First-principles data

| Formula | Space group | Case | lab value | Method | Result |
|---|---|---|---|---|---|
| hexagonal NaNbS2 | P6_3/mmc | - | - | HSE | calculated least direct gap 1.83 eV |
| rhombohedral tantalum ditelluride | R3m | - | - | r²SCAN+rVV10 | size of the spin polarisation at Fermi level 17 % |
| Ba3PBr3 | P21/m | - | - | r²SCAN | shear modulus 12 GPa; Young's modulus 31 GPa |
| orthorhombic CuGeO3 | Pmma | - | CuGeO3 (dehydrated dioptase type, R-3): band gap 3.47 eV (powder, 300 K, UV-VIS reflectance) | r²SCAN | calculated least direct gap 1.98 eV |
| KIn3Br4 | R3m | - | - | HSE | calculated band gap 2.02 eV |
| hexagonal B3P3N8 | P-6 | - | - | GGA-PBE | net magnetic moment 0.00 μB per atom |
| orthorhombic NaLaTcO4 | Aem2 | - | - | r²SCAN | largest atomic moment 1.48 μB; magnetisation 0.00 T; lead of parallel spins over the best other order -232 meV per magnetic atom |
| hexagonal zirconium triiodide | P6_3/mcm | - | - | HSE | calculated band gap 0.00 eV |
| triclinic (H3O)Cs3(SO4)2·H2O | P1 | - | - | r²SCAN | formation energy -1.60 eV per atom |
| orthorhombic Sc2Ni2CuSi5 | Ibam | - | - | r²SCAN | shear modulus 65.1 GPa; Young's modulus 170 GPa |
| trigonal Ba2PtTiSe6 | P-3m1 | - | - | r²SCAN+rVV10 | density 6.33 g/cm³; energy above competing phases 59 meV/atom; cohesive energy 4.62 eV/atom |
| orthorhombic Cs2Hg3Se4 | Ibam | - | - | r²SCAN+rVV10 | volume 32.1 Å³ per atom |
| cubic Li4GeSe4 | P-43m | - | - | HSEsol | formation energy -0.91 eV per atom |
| MnRuBr6 | R-3 | - | - | r²SCAN+U+rVV10 | formation energy -0.63 eV per atom |
| tetragonal RbGaF4 | I4_1/a | - | - | r²SCAN | formation energy -2.96 eV per atom |
| orthorhombic CrMnB8 | P2_12_12 | - | - | GGA-PBE | density 4.40 g/cm³; energy above competing phases -3 meV/atom; cohesive energy 6.11 eV/atom; states at Fermi level 0.11 per eV per atom |
| hexagonal LuPtIn | P-62m | - | - | r²SCAN | formation energy -1.09 eV per atom |
| cubic IrSbTe | P2_13 | interstitial hydrogen (H_i) | - | r²SCAN+rVV10 | binding energy of one added H atom -1.02 eV; volume that one added H atom takes up 4.4 Å³; change of the cell's net moment with one H atom added 0.00 μB |
| orthorhombic Rb2Se3 | Cmc2_1 | - | - | r²SCAN+rVV10 | density 4.10 g/cm³; energy above competing phases -47 meV/atom; cohesive energy 2.92 eV/atom |
| hexagonal La3Y3ScPd3 | P6_3mc | - | - | GGA-PBE | net magnetic moment 0.07 μB per atom |
| scheelite-type lithium lutetium fluoride | - | - | - | PBE0 | net magnetic moment 0.00 μB per atom |
| alpha-lithium aluminate | - | - | LiAlO2 (P41212): volume 10.52 Å³/atom (diffraction) | GGA-PBE | volume 8.3 Å³ per atom |
| rhombohedral BaCaFeRuO6 | R3 | - | - | r²SCAN | largest atomic moment 3.77 μB; magnetisation 0.00 T; lead of parallel spins over the best other order -113 meV per magnetic atom |
| alpha-ferric oxide | - | - | - | DFT (HSE06) | band gap of the HSE06 run from which G0W0 starts 3.40 eV |
| tetragonal Bi2HfO4Br2 | I4/mmm | - | - | r²SCANh | volume 18.0 Å³ per atom |
| tetragonal Tl3CdF5 | P4/nmm | - | - | HSE | calculated least direct gap 3.99 eV |
| monoclinic PO2 | Cm | - | - | r²SCAN+rVV10 | shear modulus 22 GPa; Young's modulus 57.6 GPa |
| monoclinic Ba3SnI2 | C2/m | - | - | r²SCAN+rVV10 | energy to give off solid I 3.07 eV per I atom; mass that the first step gives off as I 10.8 % |
| orthorhombic PtGaAl | Cmce | - | - | r²SCAN | density 9.62 g/cm³; energy above competing phases 41 meV/atom; cohesive energy 4.81 eV/atom; states at Fermi level 0.33 per eV per atom |
| calcite-type aluminum orthoborate | - | - | - | PBE0 | formation energy -2.84 eV per atom |
| monoclinic MgSnP2 | Cc | - | - | r²SCANh | calculated band gap 2.24 eV |
| orthorhombic antimony selenoiodide | Pnma | - | - | HSE | calculated least direct gap 2.05 eV |